DFT results

Ir2RhAl8, (001) film, about 11 Å thick (on the ordered crystal's own axes), with Ti for the outermost Al; r2SCAN; density of states within about 0.2 eV of the Fermi energy: 0.493 states/eV per atom; spin polarization near EF: 35.71 %; maximum local spin moment: 1.088 μ_B
In3Al2P5 [C2], (100)-oriented surface, 13.5 Å film; r2SCAN; electron affinity: 4.12 eV
Te4O9 [R-3], antimony incorporated on the tellurium sublattice (6-fold site), 1 in 8; TM; calculated max. energy gap near EF: 2.535 eV; calculated energy gap between occupied and unoccupied states: 0.000 eV
Ba2LaRuO6 [R-3]; mTASK; maximum local spin moment: 2.260 μ_B [expt.: Ba2LaRuO6 (P-1): ordered moment 1.96 μB (powder, for Ru, neutron diffraction)]
CuTa2O6 [P-1], (001) surface, 17.8 Å film; HSE12s (remark: not the ground state; doubtful: it includes the strain energy of another functional's geometry); surface energy per unit area: 1.43 J m⁻²
CaCuBi [Pnma]; PBEsol; G_VRH: 30.75 GPa; VRH Young's modulus: 77.80 GPa; polycrystalline Poisson's ratio ν (Hill average): 0.265; speed of sound (longitudinal, polycrystalline): 3.578 km s⁻¹; transverse sound velocity vt of the polycrystalline aggregate: 2.023 km s⁻¹; Debye temperature (elastic): 235.4 K
Bi2Sb2S3Se3, neutral S-on-Bi antisite (3-fold site) in a sheet, 30-atom cell; r2SCAN; total magnetization of the cell: 1 μ_B; maximum local spin moment: 0.243 μ_B
Pd6NiAl2, (001) film, about 12 Å thick ({110} on the underlying tetragonal axes), with Ga for the outermost Al; PBEsol; mean nearest-neighbour distance: 2.525 angstrom; vertical height h between the lowest and highest atoms: 10.01 angstrom; distance from a substituent to the closest unsubstituted atom of the slab: 2.531 angstrom
BaCuAgO2 [C2/c]; PBEsol; ΔEf: -1.27 eV atom⁻¹
TaTe4 [C2/c], scandium incorporated on the tantalum sublattice, 1 in 6; HSE06 (remark: doubtful); energy of substitution: -2.11 eV
PbBiO2Cl [Cmcm], (110) surface, 10.2 Å film; HSE06; mean nearest-neighbour distance: 2.363 angstrom; vertical distance between the film's topmost and bottommost nuclei: 8.605 angstrom; shortest nearest-neighbor distance: 2.146 angstrom
Rh5Zn, thin (101)-oriented layer, about 10 Å thick ({331} on the underlying cubic axes), with Ir for the outermost Rh; LDA; density of states within about 0.2 eV of the Fermi energy: 1.297 states/eV per atom
Ba2CuSi2O7 [P-42_1m]; HSE06; calculated energy gap between occupied and unoccupied states: 3.554 eV; maximum local spin moment: 0.783 μ_B
Pt2NiCuAl6 [Cm], (010)-oriented surface, 6.2 Å film; GAM (remark: doubtful: it includes the strain energy of another functional's geometry); surface energy per unit area: 1.57 J m⁻²
Pb4HgSe5 [C2/m]; r2SCAN; volume: 28.4 A^3/atom
ZnAl2Se4 [I4_1/amd]; AM05; calculated max. energy gap near EF: 1.535 eV; calculated energy gap between occupied and unoccupied states: 1.535 eV [expt.: ZnAl2Se4 (I-4): band gap 3.52 eV (13 K, optical energy gap)]
Mg3Zn3S4Se2 [P3m1], antimony incorporated on the zinc sublattice (site 2 of 3), 1 in 12; PBEsol; calculated energy gap between occupied and unoccupied states: 0.087 eV
Ti2Si3 [Fmmm], antimony incorporated on the silicon sublattice (site 1 of 2), 1 in 18; HSE06; density of states within about 0.4 eV of the Fermi energy: 0.278 states/eV per atom
RuO2 [C2/m], (100)-oriented surface, 6.9 Å film; HSE06 (remark: doubtful: it includes the strain energy of another functional's geometry); surface energy per unit area: 1.25 J m⁻²
AlBiS2 [P2/c], (110)-oriented surface, 9.6 Å film; rev-vdW-DF2; electron affinity: 4.86 eV
Pd5CdP [P4/mmm], As substituting for P, 1 in 4; PBEsol+DMFT; highest long-lived on-site d-electron moment in the paramagnetic (PM) phase: 0.015 μ_B; highest instantaneous on-site magnetic moment of the d electrons: 0.678 μ_B
TaCu2Al [P4/mmm], (110)-oriented surface, 10.1 Å film; LDA; calculated bandgap: 0.00 eV
SnTiPtSe6 [P312]; LDA+SOC; density of states within about 0.4 eV of the Fermi energy: 0.403 states/eV per atom
AgCrTiS4 [P2], indium incorporated on the titanium sublattice (site 2 of 2), 1 in 4; r2SCAN (remark: doubtful: the moment doesn't fit the electron count, so bands are partly filled on this k-mesh); total magnetization of the cell: 11.3 μ_B; maximum local spin moment: 2.833 μ_B